Li2Ga (P63/mmc) | PBE (remark: doubtful) | average nearest-neighbor distance 2.651 angstrom | avg. 1NN shell distance (Li site) 2.873 angstrom
CdZnSeTe (P3m1), -1.5% biaxial strain in the (10-10) plane | HSE06 (remark: doubtful: it includes the strain energy of another functional's geometry) | elastic strain energy 0.812 meV per atom
rock-salt ScS, +3% biaxial strain in the (111) plane | PET-OMat-S (machine-learned potential) | elastic strain energy 10.73 meV per atom | direction-averaged in-plane stress σ<sub>ip</sub> (positive for tension) 3.428 GPa
AlAgCu (Imma) | PET-MAD-S 1.6 (machine-learned potential) | isotropic shear modulus μ (Hill approximation) 34.75 GPa | Hill Young's modulus E<sub>H</sub> 93.26 GPa
anatase TiO<sub>2</sub> (I4<sub>1</sub>/amd), +2% biaxial strain in the (001) plane | GFN1-xTB (tight binding) (remark: without LO-TO splitting) | highest-frequency Γ mode without LO–TO splitting 496 1/cm [measured: unstrained TiO2 (anatase, I41/amd): highest zone-centre phonon = 639 cm⁻¹ (powder, Raman)]
Ti<sub>3</sub>V<sub>2</sub>Si<sub>3</sub> (P6<sub>3</sub>/mcm) | PW91 | DOS near E<sub>F</sub> (about ±0.4 eV) 0.686 states/eV per atom
Mg<sub>4</sub>ZrN<sub>4</sub> (P-43m), +1% biaxial strain in the (001) plane | PBE0@PBE | computed minimum direct band gap 4.453 eV
alpha-cristobalite GeO2 (P41212) | CHGNet 0.3.0 (machine-learned potential) | isotropic shear modulus μ (Hill approximation) 20.50 GPa | Hill Young's modulus E<sub>H</sub> 45.57 GPa | c<sub>11</sub> 49.28 GPa | c<sub>12</sub> 5.34 GPa | c<sub>13</sub> 9.75 GPa | c<sub>33</sub> 30.35 GPa [measured: GeO2 (amorphous, vitreous): shear modulus = 18.9 GPa (77 K), Young's modulus = 45 GPa (77 K)]
CsZnCl<sub>3</sub> (R-3m) | PBEsol | mass density 3.930 g/cm³ | average nearest-neighbor distance 2.674 angstrom | cell parameter a 7.109 angstrom | c lattice constant 26.47 angstrom | ⟨d<sub>NN</sub>⟩ (Zn site, 6-fold coordination) 2.457 angstrom
PbSnO2 (P4mm) | r2SCAN+rVV10 | E<sub>f</sub> -1.4 eV atom⁻¹
Sr<sub>2</sub>InTaO<sub>6</sub> (I4/m) | r2SCAN | relative energy vs. the C2/m polymorph 3.15 meV per atom
PtNi<sub>3</sub>SiGe<sub>3</sub> (Pm), -2.4% biaxial strain in the (001) plane, other dimensions held | PBEsol | computed band gap 0.0 eV
Ga<sub>3</sub>PAs<sub>2</sub> (Imm2) | LDA | average volume per atom 21 Å³/atom
In<sub>4</sub>Al<sub>2</sub>N<sub>3</sub>Sb<sub>3</sub> (P3m1) | PET-OMat-S (machine-learned potential) | E<sub>f</sub> 0.1 eV atom⁻¹
CoFe (Cmmm), +4.5% uniaxial strain along [100], other dimensions held | PET-OMat-S (machine-learned potential) | elastic strain energy 15.96 meV per atom | uniaxial stress (+ tensile, − compressive) 9.678 GPa
InScO<sub>3</sub> (P6<sub>3</sub>/mmc), on the lattice of InGaO3 | PBEsol | average nearest-neighbor distance 2.013 angstrom | ⟨d<sub>NN</sub>⟩ (Sc site, 5-fold coordination) 1.966 angstrom
HfTiN (Cmmm) | optB88-vdW | DOS near E<sub>F</sub> (about ±0.2 eV) 0.480 states/eV per atom
ThGa<sub>2</sub> (I4<sub>1</sub>/amd), +1.6% biaxial strain in the (001) plane | PBEsol | elastic strain energy 6.219 meV per atom | direction-averaged in-plane stress σ<sub>ip</sub> (positive for tension) 2.860 GPa
Li<sub>2</sub>Zn<sub>2</sub>GaSb (Pm), -3.6% biaxial strain in the (001) plane | PBE | cell parameter a 7.443 angstrom | lattice constant b 4.254 angstrom | c lattice constant 9.950 angstrom | mass density 5.316 g/cm³ | average nearest-neighbor distance 2.579 angstrom | shortest bond length from Zn to its first coordination sphere 2.448 angstrom
SnSi<sub>3</sub> (Pm) | HSE06 | computed band gap 0.7 eV
Gd<sub>3</sub>Pt<sub>6</sub>Ga<sub>2</sub> (Im-3m) | PBE+U | cell parameter a 9.577 angstrom
Cd<sub>3</sub>SeTe<sub>2</sub> (Imm2), +0.75% biaxial strain in the (010) plane | HSE06@PBE | computed band gap 1.2 eV
Y3Sc2GaN6 (P2/m) | r2SCAN | ⟨d<sub>NN</sub>⟩ (Ga site, 4-fold coordination) 2.230 angstrom
CuO (P6<sub>3</sub>/mmc), at 4.5 GPa | PBE+D3(BJ) | volumetric change -8.454 %
RuSi (F-43m) | LDA | E<sub>f</sub> 0.4 eV atom⁻¹ [measured: RuSi (phase not stated): formation enthalpy = -84.5 kJ/mol (298 K)]
Ca<sub>6</sub>As<sub>2</sub>Cl<sub>3</sub>Br<sub>3</sub> (P4mm) | PBEsol | computed band gap 1.6 eV
Cd3SiGe2N6 (C2/m), on the lattice of Zn3SiGe2N6 | PBEsol (remark: doubtful) | average electron effective mass 0.71 m₀
h-BN | r2SCAN+rVV10 (remark: doubtful) | harmonic average of the effective mass of holes over crystal directions 0.965 m₀
Ca<sub>3</sub>NAs (Pnma) | PBE0@PBE | computed minimum direct band gap 2.568 eV
Pb2ZrTiO6 (Fm-3m) | PBEsol | computed band gap 2.3 eV
PbGe3Se4 (Pm) | rev-vdW-DF2 | E<sub>f</sub> -0.3 eV atom⁻¹
Ba4MgZnAs4 (I222), -0.75% biaxial strain in the (001) plane | PBE | average volume per atom 32 Å³/atom